Calculated properties

Compound, Symmetry, System, Theory, Remark, Cell volume per atom [Å^3/atom], experimental value
MnGeSSe, Pmn21, -, LDA, -, 18.5, -
ZrNb5N6, R32, P = 6 GPa, r2SCAN, -, 10.9, -
ordered CdTe0.5Se0.5, P4/mmm, -, r2SCAN+rVV10, -, 25.3, -
2H-MoS2, P63/mmc, at 0.5 GPa, GFN1-xTB (tight binding), doubtful: it relaxed to a cell whose proportions differ from the given one's by over 8%, 17.8, MoS2 (P63/mmc) at ambient pressure: volume = 17.86 Å³/atom (diffraction)
Ti3Se2O4, C2, +1.5% biaxial strain in the (001) plane, PET-OMat-S (machine-learned potential), -, 25.8, -
CuPt2FeO4, C2/m, +1.5% equibiaxial strain in (010), PET-OMat-S (machine-learned potential), doubtful: it relaxed to a cell whose proportions differ from the given one's by over 8%, 11.8, -
zinc-blende CdTe, F-43m, "ε_[001] = -0.8%, uniaxial", MACE-MPA-0 (machine-learned potential), -, 36.8, unstrained CdTe (F-43m): volume = 34.01 Å³/atom (diffraction)
In3As2Sb, P3m1, "ε_[11-20] = +1.5%, uniaxial", r2SCAN, -, 30.9, -
Ni2AgSn, Fm-3m, -3% uniaxial strain along [111], LDA, -, 13.6, -
Li2PtC2, P-3m1, +0.5% uniaxial strain along [11-20], PBE, -, 13.6, -
GeSiN2O, Cm, "ε_[010] = +1%, uniaxial", MACE-MPA-0 (machine-learned potential), -, 13.2, -
TiSn2Se6, C2/m, -, rev-vdW-DF2, -, 24.7, -
WSeS, P-3m1, "ε_[1-100] = -1.2%, uniaxial", GFN1-xTB (tight binding), -, 17.7, -
W3Hf5Si6Ge2, Pmm2, "ε_[010] = -2.4%, uniaxial", PET-OMAD-S (machine-learned potential), -, 16.5, -
Sn2HfGeN4, Cm, -, r2SCAN, -, 15.4, -
ReSnS2Te2, P-6m2, -, rev-vdW-DF2, -, 23.7, -